First-principles data

Task: estimate the r²SCAN result for Ti4TaCrC4 (space group P3m1) (remark: doubtful).
Answer: largest spin moment on one atom 2.546 μB

Q: What does r2SCAN+SOC give for CrGa (space group Fd-3m) (on the lattice of CrAl)?
A: The largest spin moment on one atom is 3.205 μB and the largest orbital moment on one atom, in size is 0.010 μB.

Q: What does HSE give for GdVO4 (space group I41/amd) (+0.75% biaxial strain in the (100) plane)?
A: The largest spin moment on one atom is 6.844 μB.

Q: What does rev-vdW-DF2 give for Fe$_{2}$Al$_{3}$ (space group I4/mmm, tetragonal)?
A: The largest spin moment on one atom is 0.045 μB.

Task: estimate the HSE result for CrTe (space group I$\bar{4}$m2, tetragonal) (remark: not the ground state).
Answer: largest spin moment on one atom 3.838 μB
Measurements on CrTe (NiAs type, P63/mmc) find an ordered moment of 2.45 μB (for Cr).

Task: estimate the HSE result for InCoF$_{6}$ (space group R$\bar{3}$, rhombohedral).
Answer: largest spin moment on one atom 3.335 μB

Q: What does HSE give for Sr$_{2}$IrO$_{4}$ (space group P4/mmm, tetragonal) (biaxial ε$_{∥}$ = -1%, (100) plane)?
A: The largest spin moment on one atom is 1.758 μB.
Measurements on unstrained Sr2IrO4 (tetragonal layered perovskite, I41/acd) find an ordered moment of 0.36 μB (single crystal, for Ir, single-crystal neutron scattering).

Task: estimate the HSE result for ordered MnSe$_{0.5}$Te$_{0.5}$ (space group Pmmn, orthorhombic) (biaxial ε$_{∥}$ = +1%, (001) plane) (remark: not the ground state).
Answer: largest spin moment on one atom 4.572 μB

Task: estimate the r²SCAN result for Ni$_{2}$Cr$_{3}$O$_{8}$ (space group Cmc2$_{1}$, orthorhombic).
Answer: largest spin moment on one atom 2.330 μB

Task: estimate the HSE result for LaIrSbO6 (space group P-31c).
Answer: largest spin moment on one atom 0.756 μB

Q: What does HSE give for ordered CrAl$_{0.5}$In$_{0.5}$Se$_{3}$ (space group Cm, monoclinic) (FM ordering)?
A: The largest spin moment on one atom is 3.202 μB.

Q: What does M06-SX give for BaIrPtO$_{6}$ (space group P312, trigonal) (biaxial ε$_{∥}$ = -0.5%, (0001) plane)?
A: The largest spin moment on one atom is 1.609 μB.